{"compound": "In2ZnS4", "system": "two-dimensional crystal", "method": "HSE06+D3(BJ)", "theoretical minimum direct energy gap [eV]": 0.184}
{"compound": "RbH8InN4", "space_group": "P4/n, tetragonal", "system": "(001) in-plane biaxial strain of +1.5%", "method": "GGA-PBEsol", "theoretical minimum direct energy gap [eV]": 2.606}
{"compound": "ordered In0.5Al0.5N", "space_group": "P4/mmm, tetragonal", "method": "GGA-PBEsol", "theoretical minimum direct energy gap [eV]": 2.414, "lab value": "In0.5Al0.5N (alloy, wurtzite, P63mc): optical gap = 2.56 eV (film, sputtered on sapphire, degenerate n-type 10^20-10^21 cm-3, Burstein-Moss shifted)"}
{"compound": "CdY2P2Br2", "space_group": "R3m, rhombohedral", "system": "(0001) in-plane biaxial strain of -1.5%", "method": "r²SCAN", "theoretical minimum direct energy gap [eV]": 0.785}
{"compound": "ZnSiN2", "space_group": "R3m, rhombohedral", "system": "-2.25% [11-20] uniaxial strain", "method": "HSE06@PBE", "theoretical minimum direct energy gap [eV]": 2.164}
{"compound": "trigonal Te", "space_group": "P3121", "system": "+2% biaxial strain in the (0001) plane, other dimensions held", "method": "GW (G₀W₀@PBE)", "theoretical minimum direct energy gap [eV]": 0.612, "lab value": "unstrained Te (hexagonal, P3121): band gap = 0.32 eV (electrical conductivity)"}
{"compound": "Al2GaInN4", "space_group": "P-42m, tetragonal", "system": "under 5 GPa", "method": "HSE", "theoretical minimum direct energy gap [eV]": 3.155}
{"compound": "SnBaO3", "space_group": "Imma, orthorhombic", "system": "-0.8% [001] uniaxial strain", "method": "HSE06@PBE", "theoretical minimum direct energy gap [eV]": 2.601, "lab value": "unstrained SnBaO3 (Pm-3m): smallest direct gap = 3.5 eV (single crystal, onset of direct absorption, approximate, ellipsometry)"}
{"compound": "AgKBr2", "space_group": "P-3m1, trigonal", "system": "under 1 GPa", "method": "TPSS", "theoretical minimum direct energy gap [eV]": 2.661}
{"compound": "MgCd3Se3Te", "space_group": "P3m1, trigonal", "method": "HSE06@PBE", "theoretical minimum direct energy gap [eV]": 1.448}
{"compound": "rock-salt RbCl", "space_group": "Fm-3m", "system": "+3% biaxial strain in the (001) plane, other dimensions held", "method": "GW (G₀W₀@PBE)", "theoretical minimum direct energy gap [eV]": 7.583, "lab value": "unstrained RbCl (rocksalt, Fm-3m): band gap = 8.2 eV (80 K, direct, Γ15(3/2)-Γ1 interband threshold, optical absorption)"}
{"compound": "CsICl2", "space_group": "R-3m, rhombohedral", "method": "HSEsol", "theoretical minimum direct energy gap [eV]": 3.624}
{"compound": "ZnCdSSe", "space_group": "Pmc2_1, orthorhombic", "system": "-1.2% [010] uniaxial strain", "method": "PBE0@PBE", "theoretical minimum direct energy gap [eV]": 2.790, "lab value": "Cd0.5Zn0.5S0.5Se0.5 (wurtzite, P63mc): band gap = 2.45 eV (film, 300 K, optical transmission)"}
{"compound": "BiSb3S3Te3", "system": "two-dimensional crystal", "method": "HSE", "theoretical minimum direct energy gap [eV]": 1.423}
{"compound": "wurtzite ZnO", "space_group": "P63mc", "system": "+1.6% uniaxial strain along [1-100]", "method": "HSE06@PBE", "theoretical minimum direct energy gap [eV]": 2.433, "lab value": "unstrained ZnO (P63mc): band gap = 3.2 eV (bulk)"}
{"compound": "GaInSc2Cd2O8", "space_group": "C2/m, monoclinic", "system": "(010) in-plane biaxial strain of -3%", "method": "HSEsol", "theoretical minimum direct energy gap [eV]": 3.216}
{"compound": "GaAlCdS4", "space_group": "P2, monoclinic", "system": "+1% [100] uniaxial strain", "method": "HSE06@PBE", "theoretical minimum direct energy gap [eV]": 3.383}
{"compound": "Al2YN3", "space_group": "C2/c, monoclinic", "method": "HSEsol", "theoretical minimum direct energy gap [eV]": 3.163}
{"compound": "1T-SnSe2", "space_group": "P-3m1", "method": "GW (G₀W₀@PBE)", "theoretical minimum direct energy gap [eV]": 1.325, "lab value": "smallest direct gap = 1.62 eV (CdI2 type (C6), direct transition, optical absorption)"}
{"compound": "SrNa4Se2I2", "space_group": "P4/mmm, tetragonal", "method": "WC", "theoretical minimum direct energy gap [eV]": 2.104}
{"compound": "BaSrZrSnO6", "space_group": "F-43m", "method": "r²SCAN", "theoretical minimum direct energy gap [eV]": 5.098}
{"compound": "SnZnO2", "space_group": "P4mm, tetragonal", "method": "r²SCAN+D3(BJ)", "theoretical minimum direct energy gap [eV]": 2.050}
{"compound": "ordered BeSe0.75S0.25", "space_group": "P-43m, cubic", "method": "HSE06@PBE", "theoretical minimum direct energy gap [eV]": 3.454}
{"compound": "Au2AsPO8", "space_group": "C2", "method": "HSEsol", "theoretical minimum direct energy gap [eV]": 3.316}